SevenNet-0 (machine-learned potential) run on SiO₂ (I4₁/amd) finished: volume = 8.7 Å³/atom; vs expt.: SiO2 (P3221): volume = 12.55 Å³/atom (diffraction)
rev-vdW-DF2 run on Ge₂InScTe₅ (P3m1) finished: volume = 29.2 Å³/atom
PBE+D3(BJ) run on Zn2PI (P3m1) finished: volume = 25.2 Å³/atom
DFT-r2SCAN run on titanium molybdenum chromium nitride TiMo₄Cr₃N₈ (P3m1), -1.5% biaxial strain in the (0001) plane finished: volume = 9.1 Å³/atom
DFT-PBE run on B1 ErSb, +2% biaxial strain in the (111) plane finished: volume = 30.8 Å³/atom; vs expt.: unstrained ErSb (Fm-3m): volume = 28.46 Å³/atom (diffraction)
DFT-PBE run on HfZrPtP (P21/m) finished: volume = 18.2 Å³/atom
DFT-PBE run on tantalum oxide Ta₂O₅ (Cmmm), -1.5% uniaxial strain along [100] finished: volume = 14.1 Å³/atom; vs expt.: unstrained Ta2O5 (Pmmm): volume = 12.73 Å³/atom (diffraction)
DFT-PBEsol run on GeSi₅N₈ (Pm), +1% biaxial strain in the (001) plane finished: volume = 10.9 Å³/atom
DFT-PBE run on Lu2SSe2 (P-6m2) finished: volume = 28.3 Å³/atom
MACE-MPA-0 (machine-learned potential) run on hafnium tungsten nitride HfW₂N₃ (P3̄m1) (remark: doubtful: it relaxed to a cell whose proportions differ from the given one's by over 8%) finished: volume = 11.0 Å³/atom
MACE-MPA-0 (machine-learned potential) run on WGeO₄ (P4/mmm) finished: volume = 10.1 Å³/atom
SCAN run on Zn₂RbBO₃Br₂ (R32) finished: volume = 23.2 Å³/atom